- ordered Si0.5Ge0.125Sn0.375 in No. 3, [010] axis strained by +3%, remaining dimensions unchanged: vdW-DF N(E) within ~0.2 eV of E_F 0.026 states/eV per atom
- ordered PbS0.5Se0.5, 2D sheet, +2% equibiaxial in-plane strain: PET-MAD-S 1.6 (machine-learned potential) E(ε) − E(0) 5.748 meV/atom, avg. in-plane σ_2D (tension > 0) 0.920 N/m
- AsF5 in No. 87, +0.8% isotropic strain within the (001) plane: SevenNet-0+D3(BJ) (machine-learned potential) cell volume per atom 14.1 Å³/atom [measured: unstrained AsF5 (P63/mmc): volume 15.42 Å³/atom (diffraction)]
- Ti2SiN in No. 166: LDA (remark: doubtful: it includes the strain energy of another functional's geometry) heat of formation -1.36 eV/atom
- Rb3Co2NiF9 in R-3m: r2SCAN calculated band gap on the k-point mesh, which may exceed the true gap (0 if below 0.1 eV) 0.00 eV
- ordered SnSe0.75Te0.25 in No. 6: r2SCAN+rVV10 cell volume per atom 28.5 Å³/atom
- full-Heusler MnCo2Si: PBEsol single-crystal elastic constant C12 195.3 GPa, single-crystal elastic constant C44 160.0 GPa, maximum local spin moment 2.848 μB, Poisson's ratio (Hill) 0.292, longitudinal sound velocity v_l (polycrystalline) 7.263 km/s, speed of sound (shear waves, polycrystal) 3.939 km/s [measured: ordered moment 3.6 μB (L21, for Mn)]
- FePt2Ni in No. 123: PBE N(E) within ~0.2 eV of E_F 1.127 states/eV per atom, mean magnitude of the group velocity on the Fermi surface 3.357 10⁵ m/s, electron spin polarization in an energy window around E_F -45.40 %, maximum local spin moment 2.959 μB
- trigonal Te in P3121, -1.5% uniaxial strain along [11-20]: MACE-MPA-0+D3(BJ) (machine-learned potential) (remark: doubtful: it relaxed to a cell whose proportions differ from the given one's by over 8%) E(ε) − E(0) 0.436 meV/atom, stress along the uniaxial loading direction (positive for tension) -0.296 GPa
- ZrSi in Cmmm: PBE N(E) within ~0.2 eV of E_F 0.475 states/eV per atom, mean magnitude of the group velocity on the Fermi surface 4.308 10⁵ m/s
- ordered Si0.5Sn0.25Ge0.25O2 in No. 35: PBEsol m_h* (harmonic average over directions) 1.366 m_e
- MoSi3C4 in No. 156: MACE-MPA-0 (machine-learned potential) bulk modulus K 187 GPa
- Ta2NbC3 in No. 164: PBEsol heat of formation -0.67 eV/atom
- zinc-blende BP: PET-OMat-S (machine-learned potential) cell volume per atom 11.7 Å³/atom [measured: volume 11.77 Å³/atom (diffraction)]
- Sc3Al2N5 in Immm: PBEsol (remark: doubtful) electron band mass 0.35 m_e
- ordered W0.5Mo0.5RuCo2 in No. 38: BLYP cell volume per atom 12.9 Å³/atom
- ordered Mg0.25Zn0.75Sn0.5Si0.5N2 in No. 5: PBE unit cell dimension a 6.602 Å, b lattice parameter 8.964 Å, unit cell dimension c 6.602 Å, ρ 5.322 g/cm^3, average nearest-neighbour interatomic distance 1.885 Å, β (conventional cell) 90.00 °
- Pb2TiBiO6 in No. 225: SevenNet-0 (machine-learned potential) cell volume per atom 14.5 Å³/atom
- NbPS in No. 71, [100] axis strained by +1.5%, remaining dimensions unchanged: PBEsol N(E) within ~0.2 eV of E_F 0.580 states/eV per atom, E(ε) − E(0) 1.964 meV/atom, stress along the uniaxial loading direction (positive for tension) 2.937 GPa
- Ba2BiTaO6 in No. 25: rev-vdW-DF2 calculated band-gap energy 1.89 eV [measured: Ba2BiTaO6 (R-3): band gap 3.2 eV (film, 40 nm, optical absorption)]
- diamond (C), at 9 GPa: WC calculated band-gap energy 4.11 eV [measured: C (diamond, Fd-3m): band gap 5.45 eV (undoped)]
- ordered W0.5Mo0.5S2, 2D sheet, -1% equibiaxial in-plane strain: PET-OMat-S (machine-learned potential) (remark: without LO-TO splitting) ω_max(Γ) 452 cm-1
- RhCo4Ni in No. 8, +1% isotropic strain within the (001) plane: PBE N(E) within ~0.2 eV of E_F 1.023 states/eV per atom, electron spin polarization in an energy window around E_F -56.41 %, maximum local spin moment 1.761 μB, E(ε) − E(0) 2.222 meV/atom, average in-plane normal stress (+ tensile, − compressive) 3.161 GPa
- ThCN in No. 12, +1% isotropic strain within the (100) plane: r2SCAN static ε_r 19.9
- ordered In0.5Al0.5P0.5As0.5 in No. 25, -4.5% biaxial strain parallel to (001), zero out-of-plane strain: SevenNet-l3i5 (machine-learned potential) E(ε) − E(0) 47.46 meV/atom, average in-plane normal stress (+ tensile, − compressive) -7.379 GPa
- K2BiSbF12 in No. 65, -1.5% [100] uniaxial strain: PBE+D3(BJ) calculated band-gap energy 3.24 eV
- SrRuO3 in Imma: SevenNet-l3i5 (machine-learned potential) heat of formation -1.76 eV/atom
- rutile TiO2: PBEsol calculated smallest direct gap 1.850 eV [measured: smallest direct gap 3.2 eV (rutile)]
- MgO in Fm-3m: optB88-vdW arithmetic mean of the Voigt and Reuss shear moduli 126.8 GPa, Young's modulus (Voigt–Reuss–Hill average) 298.0 GPa, single-crystal elastic constant C11 282.3 GPa, single-crystal elastic constant C12 87.85 GPa, single-crystal elastic constant C44 151.5 GPa [measured: shear modulus 129.4 GPa (periclase, 298 K, Voigt-Reuss-Hill average), Young's modulus 310 GPa (ceramic, 298 K), C11 286 GPa (single crystal, 293 K, ultrasonic), C12 95.1 GPa (rock salt, single crystal, 300 K, Brillouin light scattering with XRD), C44 156.13 GPa (single crystal, 298 K)]
- ordered Ge0.25Si0.75O2 in No. 143: SevenNet-0+D3(BJ) (machine-learned potential) cell volume per atom 16.1 Å³/atom
- c-Hf3N4, +1% isotropic strain within the (111) plane: PBE m_h* (harmonic average over directions) 0.513 m_e, average in-plane normal stress (+ tensile, − compressive) 3.495 GPa
- SnPtSe4 in No. 164, using the VPtSe4 cell parameters: LDA N(E) within ~0.2 eV of E_F 0.211 states/eV per atom